Calculated properties

Crystal, Symmetry, Case, Functional, Calculated lowest direct bandgap [eV], lab value
1T-hafnium diselenide, "P-3m1, #164", "isolated sheet, 3 layers", HSE06@PBE, 2.341, "bulk HfSe2 (1T, P-3m1): smallest direct gap 2.02 eV (reflectivity)"
BiSbSe2Te, "C2/m, #12", "isolated sheet, 2 layers", PBE+D3(BJ), 0.547, "bulk BiSbSe2Te (alloy, R-3m): band gap 0.26 eV (5 K, onset of infrared transmittance)"